First-principles data

At the HSE06 level, cubic ScNi$_4$In [#216] shows a calculated band gap of 0.00 eV.

At the HSE06 level, Ti2CuGe [P4/mmm] shows a calculated band gap of 0.00 eV.

At the HISS+SOC level, monoclinic ordered AlAs$_{0.2}$Sb$_{0.8}$ [#8] shows a calculated band gap of 1.68 eV.

At the HSE06+D3(BJ) level, monoclinic HgSbP [#8] (under uniaxial strain of -0.8% in the [010] direction) shows a calculated band gap of 0.00 eV.

At the r2SCAN level, orthorhombic BeCd$_3$SeTe$_3$ [#25] shows a calculated band gap of 1.30 eV.

According to B3PW91, monoclinic MgSnP$_2$O$_8$ [#12] has a calculated band gap of 5.18 eV.

According to DD-RSH-CAM, orthorhombic sodium tetrahydroaluminate [#63] has a calculated band gap of 8.02 eV.

At the HSE06 level, hexagonal CuZnIn$_2$ [#194] (using the IrZnIn$_2$ cell parameters) shows a calculated band gap of 0.00 eV.

According to r2SCAN, Cs2CaH2F2 [I4/mmm] (at 4 GPa) has a calculated band gap of 3.94 eV.

At the HSE06 level, rhombohedral ordered TiNiGe$_{0.5}$Si$_{0.5}$ [#160] shows a calculated band gap of 0.94 eV.

According to WC, rhombohedral ScIn$_3$Se$_6$ [#146] (using the ScIn$_3$S$_6$ cell parameters) has a calculated band gap of 0.91 eV.

At the HSE06 level, tetragonal ordered In$_{0.5}$Ga$_{0.5}$N [#122] (+0.5% biaxial strain parallel to (001)) shows a calculated band gap of 1.46 eV. Measurements on In0.5Ga0.5N (alloy, wurtzite, P63mc) find a band gap of 1.75 eV (film, 295 K, optical absorption).

At the HSE06 level, tetragonal ordered In$_{0.8}$Al$_{0.2}$Sb [#82] shows a calculated band gap of 0.67 eV.

According to LDA (VWN), tetragonal IrPt [#129] (using the FePt cell parameters) has a calculated band gap of 0.00 eV.

According to PBEsol, rhombohedral YTlSe$_2$ [#166] has a calculated band gap of 0.95 eV.

According to r2SCAN+rVV10, tetragonal NiPtAl$_2$ [#123] (under uniaxial strain of -0.8% in the [001] direction) has a calculated band gap of 0.00 eV.

At the HSE06 level, hexagonal Mg$_5$Zn [#187] shows a calculated band gap of 0.00 eV.

At the HSE06 level, monoclinic Sr$_2$Sb$_2$O$_5$ [#12] shows a calculated band gap of 2.58 eV.

According to B3LYP, cubic Cu$_3$AuI$_4$ [#215] has a calculated band gap of 2.28 eV.

According to HSE06, tetragonal cadmium diarsenide [#98] (under uniaxial strain of -2.4% in the [110] direction) has a calculated band gap of 0.80 eV. In the lab, unstrained CdAs2 (I4122) shows a band gap of 1.0 eV (298 K).

According to MS2, LiAlSi [F-43m] has a calculated band gap of 0.42 eV.

According to r2SCAN0, monoclinic VCdBr$_4$ [#12] has a calculated band gap of 4.24 eV.

According to HISS, orthorhombic ordered GaP$_{0.6}$As$_{0.4}$ [#44] (using the In$_5$P$_3$As$_2$ cell parameters) has a calculated band gap of 0.51 eV. As measured, unstrained GaP0.6As0.4 (alloy, F-43m) has a band gap of 2.1 eV (300 K).

According to rVV10, trigonal ordered PtS$_{0.5}$Se$_{1.25}$Te$_{0.25}$ [#156] (+0.5% biaxial strain parallel to (0001)) has a calculated band gap of 0.00 eV.

At the DSH level, InGa3Te3Se [P3m1] (-0.75% biaxial strain in the (0001) plane) shows a calculated band gap of 1.46 eV.

According to r2SCAN+rVV10, trigonal Co$_2$AlSi$_2$ [#164] (-0.75% biaxial strain parallel to (10$\bar{1}$0)) has a calculated band gap of 0.00 eV.

According to vdW-DF2, tetragonal Pd$_5$InP [#123] has a calculated band gap of 0.00 eV.

At the HSE06+D3(BJ) level, rhombohedral In$_3$Te$_4$ [#166] (+0.5% biaxial strain parallel to (0001)) shows a calculated band gap of 0.00 eV.

At the r2SCAN level, rhombohedral ZnBi$_2$TiO$_6$ [#146] shows a calculated band gap of 3.13 eV.

At the HSE06 level, orthorhombic In$_5$AlN$_6$ [#65] shows a calculated band gap of 1.39 eV.

According to TASK, Zr3N4 [R-3m] (+1.6% biaxial strain in the (0001) plane) has a calculated band gap of 1.74 eV. Measurements on unstrained Zr3N4 (cubic Th3P4 type, I-43d) find a band gap of 1.6 eV (direct; spectroscopy combined with theory, soft X-ray spectroscopy).

At the B3LYP level, orthorhombic ordered In$_{0.75}$Al$_{0.25}$P$_{0.25}$As$_{0.75}$ [#25] shows a calculated band gap of 0.94 eV.